Calculated properties

- Na3VB6O13 (P212121), on the r2SCAN structure: r²SCAN0 theoretical minimum direct energy gap 6.22 eV
- dithallium tritelluride (Tl2Te3) (Cc), on the r2SCAN+rVV10 structure: G0W0@HSE06 theoretical minimum direct energy gap 1.23 eV; vs experimental value: Tl2Te3 (C2/c): band gap = 0.7 eV (single crystal, conductivity and Hall effect)
- 3R-LaCuO2: r²SCANh theoretical minimum direct energy gap 3.67 eV
- potassium magnesium carbonate (K2Mg(CO3)2) (R-3m): r²SCAN theoretical minimum direct energy gap 4.90 eV
- manganese(II) bromide (MnBr2) (P-3m1): RPBE theoretical minimum direct energy gap 2.30 eV; vs experimental value: MnBr2 (P-3m1): band gap = 5.1 eV (film, 2 layers, 1.7 K, scanning tunnelling spectroscopy)
- C (Fd-3m), on the r2SCAN structure: G0W0@r²SCAN theoretical minimum direct energy gap 7.60 eV; vs experimental value: smallest direct gap = 7.3 eV (diamond, Γ25'v to Γ15c)
- Ba3ThSe7 (Imm2): B3LYP theoretical minimum direct energy gap 2.26 eV
- CsSbS2 (P21/c), on the r2SCAN+rVV10 structure: r²SCANh theoretical minimum direct energy gap 2.87 eV
- K2Ce(PO4)2 (I41/amd): r²SCAN theoretical minimum direct energy gap 1.75 eV; vs experimental value: K2Ce(PO4)2 (P21/c): band gap = 2.46 eV (optical absorption)
- KZn4(BO3)3 (P2/c), on the r2SCAN structure: DD-RSH-CAM with spin-orbit coupling theoretical minimum direct energy gap 7.36 eV
- ZrSe3 (P21/m): GGA-PBE theoretical minimum direct energy gap 0.62 eV
- RTA (rubidium titanyl arsenate): GGA-PBEsol theoretical minimum direct energy gap 3.21 eV
- manganese(II,III) oxide (Mn3O4) (I41/amd): r²SCAN+rVV10 theoretical minimum direct energy gap 1.13 eV
- CsCeCdSe3 (Cmcm), on the r2SCAN+rVV10 structure: CAM-B3LYP theoretical minimum direct energy gap 5.71 eV; vs experimental value: band gap = 2.4 eV (orthorhombic)
- bowieite (rhodium(III) sulfide): vdW-DF3-opt2 theoretical minimum direct energy gap 0.22 eV; vs experimental value: band gap = 0.8 eV (orthorhombic, thermal gap)
- tetragonal thallium monoselenide, on the r2SCAN+rVV10 structure: G0W0@r²SCAN, plus r²SCAN's shift by spin-orbit coupling theoretical minimum direct energy gap 1.20 eV; vs experimental value: smallest direct gap = 0.99 eV (in the basal plane, polarised optical measurement)
- CsCl-type cesium auride (Pm-3m), on the r2SCAN structure: an optimally tuned hybrid with spin-orbit coupling theoretical minimum direct energy gap 1.86 eV
- CsSbSe2 (P21/c), on the r2SCAN+rVV10 structure: PBEsol-1/2 theoretical minimum direct energy gap 2.09 eV
- mercury indium sulfide (HgIn2S4) (Fd-3m), on the r2SCAN structure: G0W0@PBE theoretical minimum direct energy gap 1.42 eV; vs experimental value: smallest direct gap = 1.75 eV (optical reflection)
- rhombohedral antimony triiodide, on the r2SCAN+rVV10 structure: LC-ωPBE theoretical minimum direct energy gap 6.65 eV; vs experimental value: band gap = 2.3 eV
- SmScO3 (Pnma), on the r2SCAN structure: r²SCANh (remark: 4f levels left out) theoretical minimum direct energy gap 5.93 eV; vs experimental value: SmScO3 (Pnma): optical gap = 5.55 eV (from extrapolating the direct absorption edge, at an unstated temperature, by spectroscopic ellipsometry, on a film)
- mercuric chloride (HgCl2) (Pnma): HSE (remark: it relaxed far from the starting structure) theoretical minimum direct energy gap 4.44 eV; vs experimental value: band gap = 4.4 eV
- paratellurite (tellurium dioxide), on the r2SCAN structure: B3LYP theoretical minimum direct energy gap 4.66 eV; vs experimental value: smallest direct gap = 3.79 eV (alpha-TeO2 (paratellurite), powder, diffuse reflectance spectroscopy)
- t-zirconia: GGA-PBEsol theoretical minimum direct energy gap 4.12 eV; vs experimental value: ZrO2 (tetragonal, P42/nmc): smallest direct gap = 5.87 eV (film, nanostructure, 5 nm layers in Al2O3 nanolaminate, Al2O3 absorption subtracted, optical transmission and reflection)